Calculated properties

Q: What does r2SCAN meta-GGA give for cubic Al in Fm-3m, No. 225 (external pressure of 3 GPa)?
A: The ρ(300 K) is 1.9 μΩ·cm.
In experiments on Al (Fm-3m) at ambient pressure, the resistivity is 2.7 μΩ cm.

Q: What does r2SCAN meta-GGA give for B1 TiC (external pressure of 6 GPa)?
A: The ρ(300 K) is 10.7 μΩ·cm.
In experiments on TiC (Fm-3m) at ambient pressure, the resistivity is 68 μΩ cm (295 K, handbook value).